Calculated properties

Formula  Space group  System  Functional  Remark  V/N [Å^3/atom]  experiment
trigonal Pd₂AuSn₂  P3m1  -  PET-OMat-S (machine-learned potential)  -  20.2  -
AgCuZnSiSe4  I-4  -  SCAN0  -  22.4  -
Zr6Zn2P  P-62m  -  r²SCAN  -  19.9  -
hexagonal In₃NP₂  P6₃mc  -  PET-MAD-S 1.6 (machine-learned potential)  -  22.1  -
rhombohedral Ti₂PdN  R3m  -  BLYP  -  13.4  -
AlB2N3  I-4m2  at 6 GPa  GGA-PBEsol  -  7.1  -
Sr2CuO3  Immm  -  HSE  -  14.5  volume 14.54 Å³/atom (diffraction)
rhombohedral RbScTe₂  R-3m  -  r²SCAN  -  34.3  -
trigonal SrYZn₂Si₂  P-3m1  -  MACE-MPA-0 (machine-learned potential)  -  21.7  -
tetragonal W₂Rh₂CuAl₃  P4mm  -  HSE12s+SOC  -  14.3  -
alpha-NaFeO2-type SrHfN2  R-3m  -1% biaxial strain in the (0001) plane  r²SCAN  -  14.0  -
monoclinic HfTiWSi₆  P2  -  GGA-PBEsol  -  14.2  -
PbGe8C  R3m  -  r2SCAN+rVV10  -  22.0  -
tetragonal RbMgAgTe₂  I-4m2  -  PET-OMAD-S+D3(BJ) (machine-learned potential)  -  28.4  -
Ni3Sn  P63/mmc  +1.6% biaxial strain in the (0001) plane  PET-OMAD-S (machine-learned potential)  -  12.7  unstrained Ni3Sn (P63/mmc): volume 12.89 Å³/atom (diffraction)
cubic Cr₂Rh  Fd-3m  -  r²SCAN  -  12.1  -
orthorhombic MgPtPdAu  Pmmm  -  EAM (force field)  doubtful: it relaxed to a cell whose proportions differ from the given one's by over 8%  16.5  -
tetragonal ordered AuNiAs₀.₅P₀.₅  P4mm  -  r²SCAN  -  15.0  -
monoclinic Cd₆SeSTe₄  C2  -  PET-OMAD-S (machine-learned potential)  -  28.0  -
tetragonal GaAs  I4mm  -  HSE  -  20.3  GaAs (F-43m): volume 22.59 Å³/atom (diffraction)
rhombohedral V₂AlC  R3m  -  PET-OMAD-S (machine-learned potential)  -  11.7  -
eta-Ti₃N₂  -  -  MACE-MPA-0 (machine-learned potential)  -  11.2  -
hexagonal La₂Pd₂GeAs  P-6m2  -  r2SCAN+D3(BJ)-ATM+SOC  -  22.6  -
rhombohedral Li₃NbS₃Te  R3m  biaxial ε_∥ = +1%, (0001) plane  PET-OMat-S (machine-learned potential)  -  30.0  -